Task: estimate the DFT-r2SCAN result for NaLiScSbS4 (P2/m).
Answer: volume 20.3 Å³ per atom

Q: What does SevenNet-0 (machine-learned potential) give for C$_{4}$K$_{3}$O$_{4}$Rb (Amm2)?
A: The volume is 20.4 Å³ per atom.

Task: estimate the DFT-r2SCAN result for Sc3SnS2 (C2/m).
Answer: volume 19.8 Å³ per atom

Q: What does DFT-r2SCAN give for Mg$_{4}$S$_{2}$SeTe (P4mm)?
A: The volume is 20.8 Å³ per atom.

Q: What does PET-OMat-S (machine-learned potential) give for Zr6AlCrO2 (Amm2)?
A: The volume is 17.6 Å³ per atom.

Q: What does DFT-HSE06 give for AgAl (Pm$\bar{3}$m)?
A: The volume is 16.8 Å³ per atom.
In the lab, AgAl (R-3m) shows a volume of 17.18 Å³/atom (diffraction).

Task: estimate the DFT-r2SCAN result for Co$_{10}$Ta$_{5}$V (Immm) (remark: doubtful: it relaxed to a cell whose proportions differ from the given one's by over 8%).
Answer: volume 13.0 Å³ per atom

Task: estimate the PET-OMat-S (machine-learned potential) result for MnPd2Pt2Zn3 (Pmmm).
Answer: volume 14.7 Å³ per atom

Q: What does EAM (force field) give for AgAlCoTi (P4mm) (remark: doubtful: it relaxed to a cell whose proportions differ from the given one's by over 8%)?
A: The volume is 15.7 Å³ per atom.

Task: estimate the DFT-HSE06 result for CsCuSe (Cmcm).
Answer: volume 37.8 Å³ per atom

Q: What does DFT-r2SCAN give for CuF$_{2}$O$_{2}$PbSr (Cmcm)?
A: The volume is 14.7 Å³ per atom.

Q: What does r2SCAN+rVV10 give for CuGaSn (R-3m)?
A: The volume is 18.7 Å³ per atom.